## MgRhF6 (P-3)
mBEEF results
net magnetic moment: 0.08 μB/atom

## FeIr3 (Pm-3m), +0.8% uniaxial strain along [001]
PBEsol results
net magnetic moment: 0.00 μB/atom

## strontium chromium rhenium oxide (Fm-3m)
r²SCAN results
remark: doubtful
net magnetic moment: 0.10 μB/atom
experiment: Sr2CrReO6 (Fm-3m): saturation moment per atom = 0.129 μB (film, magnetometry)

## CmS2 (Fm-3m)
r²SCAN results
net magnetic moment: 2.00 μB/atom

## Ge3PdRu5 (Amm2), on the lattice of PdPt5Ge3
HSE06 results
net magnetic moment: 0.90 μB/atom

## Heusler Co2GaMn (Fm-3m)
r²SCAN results
net magnetic moment: 1.10 μB/atom
experiment: saturation moment per atom = 1.012 μB (L21 full Heusler (Cu2MnAl type), magnetometry)

## GdO4Y (Cm)
r²SCAN results
net magnetic moment: 1.17 μB/atom

## trisodium hexafluorochromate (P-31c)
r²SCAN results
net magnetic moment: 0.30 μB/atom

## Cd2Co5Fe (I4/mmm)
BEEF-vdW results
net magnetic moment: 1.29 μB/atom

## Li3CuCl6 (R3)
r²SCAN results
net magnetic moment: 0.20 μB/atom

## FeNi5Pd2 (I4/mmm), at 1.5 GPa
LDA results
net magnetic moment: 0.78 μB/atom

## CrN6Nb3Ti2 (P3m1)
r²SCAN results
net magnetic moment: 0.21 μB/atom

## SrVNiAs2 (I-4m2)
HSE06 results
net magnetic moment: 0.22 μB/atom

## LiO6TiZr2 (I4/m), on the lattice of LiTiPb2O6
MS2 results
net magnetic moment: 0.10 μB/atom

## Au3Mn2 (I4/mmm), +3% biaxial strain in the (001) plane
vdW-DF-cx results
net magnetic moment: 1.62 μB/atom

## Co2KS2 (I4/mmm)
MS-PBEl results
net magnetic moment: 0.93 μB/atom

## CoIrLaO6 (P312)
optB88-vdW results
net magnetic moment: 0.29 μB/atom

## AlCo2Fe (Fm-3m), +2.4% biaxial strain in the (110) plane, other dimensions held
HSE06 results
net magnetic moment: 1.28 μB/atom
experiment: unstrained AlCo2Fe (L2_1, Fm-3m): saturation moment per atom = 1.23 μB

## Se10Sn3V2 (C2/m)
rVV10 results
net magnetic moment: 0.11 μB/atom

## GeMn2V (P4/mmm), +1.2% biaxial strain in the (100) plane
LDA results
net magnetic moment: 0.21 μB/atom

## FeGa2HfMn (I-4m2), on the lattice of MnFeHfSi2
HSE06 results
remark: doubtful: it relaxed to a cell whose proportions differ from the given one's by over 8%
net magnetic moment: 1.24 μB/atom

## Co2GaNi (P4/mmm), spins up-down-up-down
PBEsol results
net magnetic moment: 0.00 μB/atom

## Co2NiSn (P4/mmm), on the lattice of Pd2NiSn
r²SCAN results
net magnetic moment: 0.94 μB/atom

## cobalt metal (Pm-3n)
r2SCAN-L results
net magnetic moment: 1.71 μB/atom
experiment: Co (phase not stated): saturation moment per atom = 1.71 μB (ground state)